DFT results

hybrid DFT (HSE06) predicts that CdSn2O2Br2 (C2/m) has a calculated least direct gap of 2.88 eV, a calculated band gap with spin-orbit coupling of 2.76 eV and a calculated least direct gap with spin-orbit coupling of 2.87 eV. hybrid DFT (HSE06) predicts that rock-salt NaBr has a calculated least direct gap of 5.50 eV, a calculated band gap with spin-orbit coupling of 5.31 eV and a calculated least direct gap with spin-orbit coupling of 5.31 eV. As measured, it has a band gap of 7.5 eV (NaCl structure, approximate value) and a band gap of 7.1 eV.